Simulation summary

crystal  symmetry  case  theory  result  experiment
WAlO4  C2/m, No. 12  ε_biax = +2.4% in the (001) plane  HSE06  cell parameter a 9.324 Å; cell parameter along the b axis 5.851 Å; c lattice constant 4.454 Å; calculated density 7.518 g/cc; mean nearest-neighbor separation 1.907 Å; shortest Al–neighbor distance in the first coordination shell 1.894 Å  WAlO4 (C2/m): a = 9.069, b = 5.705, c = 4.541 Å (X-ray diffraction, on the paper's own axes); unstrained WAlO4 (C2/m): density = 7.69 g/cm³ (single crystal)
Ba2CdZnO2S2  P3m1  -  r2SCAN+rVV10  cell parameter a 4.118 Å; c lattice constant 12.18 Å; calculated density 5.092 g/cc; mean nearest-neighbor separation 2.261 Å  -
TaV2MoO6  R3, No. 146  -  r2SCAN  cell parameter a 4.980 Å; c lattice constant 14.95 Å; calculated density 7.367 g/cc; mean nearest-neighbor separation 2.014 Å; shortest Ta–neighbor distance in the first coordination shell 2.034 Å; maximum first-shell Ta–neighbour separation r_max 2.110 Å  -
CO2  Pnma, No. 62  at 0.5 GPa  HSE06+D3  cell parameter a 8.991 Å; cell parameter along the b axis 5.185 Å; c lattice constant 3.715 Å; calculated density 1.688 g/cc; mean nearest-neighbor separation 1.162 Å; shortest C–neighbor distance in the first coordination shell 1.162 Å  CO2 (solid, Pa-3) at ambient pressure: density = 1.563 g/cm³ (dry ice)